Computed values

KMgAs (P6₃/mmc) was studied in r2SCAN+rVV10 (remark: without LO-TO splitting), where its highest optical phonon frequency at Γ equals 311 1/cm. Sr2SbBr (R-3m) was studied in r2SCAN+rVV10 (remark: without LO-TO splitting), where its highest optical phonon frequency at Γ equals 141 1/cm. NaTlO₂ (R3̄m) was studied in DFT-r2SCAN, where its orientation-averaged dn/dp equals -4.20 10⁻³ per GPa, its maximum stress-optic constant C equals 9.26 per TPa and its highest AO figure of merit for longitudinal acoustic waves equals 8.70 10⁻¹⁵ s³/kg. Nb₃GeN (Cmcm) was studied in DFT-HSE06, where its calculated E_gap equals 0.00 eV. Within DFT-r2SCAN, CaPtSi (P2₁/c) is found to have a mass per unit volume of 7.33 g/cm³, an energy above the lowest-energy combination of other phases of 23 meV/atom, a cohesive energy per atom of 5.19 eV/atom and a N(EF) of 0.21 per eV per atom. Within DFT-HSE06, KTlO₂ (R3̄m) is found to have a magnetic moment per atom of 0.00 μ_B/atom. Heusler Ni2HfAl (Fm-3m) was studied in DFT-PBEsol, where its average volume per atom equals 13.7 Å^3/atom. As measured, ZrAl (Cmcm) has a band gap of 0 eV (metallic, no gap). Within DFT-PBE, ZrAl (P4/mmm) is found to have a calculated E_gap of 0.00 eV. Tl₂CdSnSe₄ (I4̄2m) was studied in r2SCAN+rVV10, where its ΔHf equals -0.56 eV/atom. K4BeP2 (R-3m) was studied in Boltzmann equation in r2SCAN+rVV10, where its isotropically averaged lattice contribution to the thermal conductivity at 300 K (vdW-corrected r2SCAN) equals 1.67 W/mK. Within DFT-r2SCAN, fluorite-type ScH₂ (Fm3̄m) is found to have a modulus of elasticity in shear of 73 GPa and a Young modulus of 177 GPa. OsBi₂ (Pnnm) was studied in DFT-r2SCAN, where its average volume per atom equals 24.2 Å^3/atom. Within r2SCAN+rVV10, KSbS₂ (C2/c) is found to have a mh* along the heaviest direction of 1.97 mₑ, a separation ΔE between the top valence band and the next lower band at the hole band edge of 0.64 eV, a minimum interband spacing to the next-higher band over near-edge electron states of 0.00 eV, a minimum splitting between the top two valence bands near the VBM of 0.55 eV and a m*_max (electrons and holes, all directions) of 4.87 mₑ. Within r2SCAN+rVV10, K₂NiF₆ (Fm3̄m) is found to have a static εr of 4.5. La₃Ga (P6₃/mmc) was studied in DFT-PBE, where its magnetic moment per atom equals 0.00 μ_B/atom. Zr₂AgH₂ (I4/mmm) was studied in linear response in PBEsol, where its EPC constant λ equals 0.69. BaZnAl3 (I4mm) was studied in DFT-r2SCAN, where its mass per unit volume equals 4.15 g/cm³, its energy above the lowest-energy combination of other phases equals -11 meV/atom, its cohesive energy per atom equals 3.15 eV/atom and its N(EF) equals 0.34 per eV per atom. Within r2SCAN+rVV10, Tl₂HgGeSe₄ (I4̄2m) is found to have a lowest optical phonon frequency of 27 1/cm, an ω_max(Γ) with LO–TO splitting of 281 1/cm and a vibrational frequency of thallium moving in phase with its own copies of 46 1/cm. KTaF₆ (Fm3̄m) was studied in PBEsol, of the electrons alone, where its n equals 1.316 and its birefringence δ equals 0.000. Th₂CN (R3̄m) was studied in DFT-r2SCAN, where its ΔHf equals -1.10 eV/atom. Ca₂BiI (R3̄m) was studied in r2SCAN+rVV10, where its lowest optical phonon frequency at Γ equals 48 1/cm and its ω_max(Γ) with LO–TO splitting equals 202 1/cm. Au₂HfAl (Fm3̄m) was studied in DFT-r2SCAN, where its ΔHf equals -0.52 eV/atom. Cs₂AgAlF₆ (Fm3̄m) was studied in r2SCAN, of the electrons alone, at long wavelengths, where its n equals 1.560 and its birefringence δ equals 0.000. Within Boltzmann equation in r2SCAN, KNaO (P4/nmm) is found to have a mean phonon thermal conductivity at 300 K calculated with the r2SCAN functional of 2.18 W/mK. Within r2SCAN, from the Fermi surface, Pt₅TlSi (P4/mmm) is found to have a directionally averaged Drude plasma energy of 4.48 eV. In the lab, ThAs (Fm-3m) shows a volume of 26.62 Å³/atom (diffraction). Within r2SCAN+rVV10, ThAs (Fm-3m) is found to have an average volume per atom of 26.9 Å^3/atom. Within r2SCAN+rVV10, NaSbS₂ (R3̄m) is found to have a magnetic moment per atom of 0.00 μ_B/atom. CuZn₃ (P6₃/mmc) was studied in DFT-r2SCAN, where its average volume per atom equals 13.1 Å^3/atom. L12 LuAl₃ was studied in DFT-r2SCAN, where its average volume per atom equals 18.0 Å^3/atom. Ta4NiGe (P4/mcc) was studied in DFT-r2SCAN, where its mass per unit volume equals 14.67 g/cm³, its energy above the lowest-energy combination of other phases equals 45 meV/atom, its cohesive energy per atom equals 7.05 eV/atom and its N(EF) equals 0.65 per eV per atom. Within DFT-r2SCAN, Hf₂TlC (P6₃/mmc) is found to have a magnetic moment per atom of 0.00 μ_B/atom. CeIn (P4/mmm) was studied in DFT (LDA), where its ΔHf equals -0.36 eV/atom.